Computed values

| crystal | symmetry | case | measured | functional | cell volume per atom [Å³/atom] |
|---|---|---|---|---|---|
| Ti4CdAlC2 | P-6m2 | -0.8% biaxial strain in the (10-10) plane | - | PET-OMAD-S (machine-learned potential) | 14 |
| Fe4Co3Ni | #65 | - | - | MEAM (force field) | 12 |
| Sr3HfTi2O9 | #123 | - | - | DFT-PBE | 13 |
| 2H delafossite AuAlO2 | - | - | - | DFT (r2SCAN) | 11 |
| Ti3Cu2Al | Pmmn | +2.4% uniaxial strain along [010] | - | DFT (LDA) | 14 |
| ordered CdS0.8Se0.2 | #8 | - | - | DFT-PBEsol | 25 |
| TbCo2Ni3 | Cmmm | -1% biaxial strain in the (100) plane | - | PET-OMat-S (machine-learned potential) | 13 |
| Mn3SnP | R-3m | - | - | DFT-PBE | 17 |
| In4Al2N5Sb | #8 | - | - | DFT-PBEsol | 17 |
| MgCdZnS3 | P3m1 | - | - | DFT-PBE | 23 |
| TaVN2 | #156 | at 3 GPa | - | CHGNet 0.3.0 (machine-learned potential) | 12 |
| Al7As4Sb3 | #160 | -0.5% biaxial strain in the (0001) plane | - | DFT (LDA) | 25 |
| BiCu2InO4 | #10 | - | - | DFT-PBE | 16 |
| FeCoPtNi | #47 | -1.6% biaxial strain in the (010) plane | - | EAM (force field) | 12 |
| BaLi2Se2 | #139 | - | - | DFT-PBE | 23 |
| rock-salt LaN | - | - | volume 18.62 Å³/atom (diffraction) | DFT-PBEsol | 18 |
| ordered Sn0.25Ge0.5Si0.25O2 | #12 | - | - | MACE-MPA-0 (machine-learned potential) | 10 |
| ordered Cd0.75Zn0.25S0.5Se0.5 | #156 | - | - | DFT-PBEsol | 25 |
| SnSi4Ge5 | I-4m2 | +3% biaxial strain in the (001) plane | - | PET-OMAD-S (machine-learned potential) | 23 |
| In2Ga8As5Sb5 | Cm | +2% biaxial strain in the (001) plane | - | DFT-PBEsol | 27 |
| MgZnTe2 | R3m | - | - | DFT (LDA) | 30 |
| ordered In0.5Ga0.5Sb0.5As0.5 | #8 | - | - | DFT-PBE | 30 |
| rock-salt ScN | Fm-3m | +1% uniaxial strain along [001] | unstrained ScN (Fm-3m): volume 10.94 Å³/atom (diffraction) | RPBE | 12 |
| CuAu-ordered Ga2AsP | P-4m2 | -4.5% biaxial strain in the (001) plane | - | PW91 | 21 |